1. cubic indium in Im-3m, (001) surface plane, t_film = 17.2 Å: GGA-PBEsol work function 3.56 eV [observed: In (tetragonal, I4/mmm): work function = 4.12 eV]
2. monoclinic GePtS₂Se₂ in P2/m, sheet, 2-layer-thick film: rVV10 mean distance to the nearest neighbour 2.475 Å, height between the outermost atoms 8.482 Å, mean spacing of the layers 5.580 Å
3. monoclinic GaAlO₃, (100) surface plane, t_film = 15.7 Å: GGA-PBE ionization potential 6.89 eV
4. Hf4Zr2TiIrSi8 in Pm: GGA-PBEsol density of states within about 0.4 eV of the Fermi level 0.411 states/eV per atom, energy of mixing from Hf4Ti3IrSi8 and Hf4Zr3IrSi8 in the Pm structure 8.251 meV/atom
5. monoclinic ordered NiGe₀.₅Si₀.₅ in P2₁/m, (010) surface plane, t_film = 6.8 Å: GGA-PBE mean distance to the nearest neighbour 2.283 Å, distance between the film's outermost nuclei 5.286 Å, shortest distance between two atoms 2.249 Å
6. 1T-PtSe2 in P-3m1, I substituting for Se, 1 in 18: r²SCAN+rVV10 (remark: doubtful: it includes the strain energy of another functional's geometry) substitution energy 0.74 eV
7. tetragonal AgCsO in I4/mmm: GGA-PBEsol volume 26.3 Å³ per atom [observed: volume = 26.96 Å³/atom (diffraction)]
8. rhombohedral ordered AlAs₀.₅Sb₀.₅ in R3m, neutral arsenic monovacancy, supercell size: 28 atoms: GGA-PBEsol mean outward shift of the defect site's first shell of neighbours -0.370 Å, largest shift of a host atom 1.153 Å
9. rhombohedral ordered In₀.₄Ga₀.₂Al₀.₄As in R3m: GGA-PBEsol (remark: without LO-TO splitting) highest zone-center phonon frequency 363 cm⁻¹
10. InGaSc2N4 in P3m1, neutral Sc interstitial, 32-atom cell, from the pure elements: GGA-PBEsol (remark: doubtful: it includes the strain energy of another functional's geometry) formation energy 2.10 eV
11. trigonal Al₃NiCoAg in P3m1: GGA-PBE lattice constant a 4.185 Å, lattice constant c 5.304 Å, density 6.325 g/cm³, mean distance to the nearest neighbour 2.490 Å, shortest distance between two atoms 2.417 Å
12. monoclinic FeMnP₂S₆ in C2, sheet, 1 monolayer: rev-vdW-DF2 net magnetic moment 0.81 μB per atom
13. Hf3SSe3Te2 in Cm, sheet, 1 layer: PBE+D3(BJ) formation energy -1.10 eV per atom
14. monoclinic ordered In₀.₄Ga₀.₂Al₀.₄P in Cm: GGA-PBEsol static dielectric constant 12.3
15. monoclinic Ga₅N₂Sb₂As in C2: MACE-MPA-0 (machine-learned potential) bulk modulus 58 GPa
16. orthorhombic ordered SnS₀.₅Se₀.₅ in Amm2, sheet, 4-layer-thick film: LDA (remark: doubtful) hole mass (harmonic mean over directions) 0.076 m_e